Computed values

HgZn₃Se₃Te (P3m1, no. 156) by DFT-r2SCAN -> lattice constant a 4.138 Å, lattice constant c 13.85 Å, density 6.154 g/cm³, mean distance to the nearest neighbour 2.515 Å
V5Pt (Cmmm) by PET-OMat-S (machine-learned potential) (remark: without LO-TO splitting) -> top optical phonon 284 cm⁻¹
NaSbTe2 (R-3m) by mBJ -> calculated smallest direct gap 1.384 eV [experiment: NaSbTe2 (alloy, Fm-3m): band gap 0.47 eV]
TaRuAs (F-43m, no. 216) by DFT-r2SCAN -> energy of formation -0.52 eV per atom
ZrZnAl₂ (P4/mmm, no. 123) by DFT-HSE06 -> energy of formation -0.53 eV per atom
BaMg₃O₄ (Pm-3m, no. 221) by DFT-r2SCAN -> mean electron mass 0.27 electron masses
InGa3Te3S (P3m1), at 0.5 GPa by r2SCAN+D3(BJ) -> lowest optical phonon at the zone centre (negative if imaginary) 19.47 cm⁻¹
HfTaIn4 (P4/mmm), +2% biaxial strain in the (001) plane, other dimensions held by MACE-MPA-0 (machine-learned potential) (remark: without LO-TO splitting) -> top optical phonon 157 cm⁻¹
Sc₄P₃Se (Pm-3m, no. 221) by DFT-r2SCAN -> density 3.811 g/cm³, mean distance to the nearest neighbour 2.676 Å, lattice constant a 5.351 Å, mean distance from the P site to its 6 nearest neighbours 2.676 Å
Al₂Se₃ (aluminum selenide) (R-3, no. 148) by DFT-r2SCAN -> volume 20.9 Å³ per atom [experiment: Al2Se3 (Cc): volume 24.63 Å³/atom (diffraction)]
WAg₂Cu (P4/mmm, no. 123) by EAM (force field) -> shear modulus (Hill average) 38.61 GPa, Young's modulus (Hill average) 106.5 GPa, elastic constant C11 241.3 GPa, elastic constant C12 83.10 GPa, elastic constant C13 120.6 GPa, elastic constant C33 188.4 GPa
SrPtO3 (Imma) by mBJ (remark: doubtful) -> mean electron mass 1.07 electron masses